| Formula | Space group | Method | Result | experiment |
|---|---|---|---|---|
| frankdicksonite (BaF2) | - | B3LYP | static k value 8.2 | static permittivity = 7.32 |
| chalcopyrite AgFeSe2 | - | OFR2 | lattice constant a 5.829 Å; lattice constant c 10.859 Å | - |
| Cr7C3 | Pnma | HSE06+D3 | calculated energy gap 0.00 eV | Cr7C3 (hexagonal, P63mc): band gap = 0 eV (metallic, no gap) |
| antifluorite Mg2Pb | - | AM05 | volume per atom 26.8 Å^3/atom | volume = 26.38 Å³/atom (293 K, diffraction) |
| perovskite RbMnF3 | - | PBE | spin magnetic moment μS on the manganese atom 4.17 μB | - |
| NiCO3 | R-3c | BLYP | heat of formation -1.14 eV atom⁻¹ | formation enthalpy = -696.2 kJ/mol (hexagonal, 298 K) |
| LiBa4Ta3O12 | P63mc | r²SCAN0 | static k value 32.8 | LiBa4Ta3O12 (8H): static permittivity = 28 (polycrystal, 298 K) |
| PrNi5 | P6/mmm | LAK | lattice constant a 5.059 Å; lattice constant c 3.999 Å | a = 4.948, c = 3.973 Å (CaCu5 type) |
| natrotantite (Na2Ta4O11) | - | MS2 | lattice constant a 6.198 Å; lattice constant c 36.669 Å | a = 6.198, c = 36.56 Å (293 K, diffraction) |
| hauerite (MnS2) | - | r²SCAN+D4 | lattice constant a 6.024 Å | a = 6.102 Å (pyrite, 298 K, natural hauerite) |
| Co3O4 | Fd-3m | PBE+U | volume per atom 9.7 Å^3/atom | volume = 9.43 Å³/atom (301 K, diffraction) |
| pseudobrookite-type MgTi2O5 | - | LDA | volume per atom 11.0 Å^3/atom | volume = 11.37 Å³/atom (diffraction) |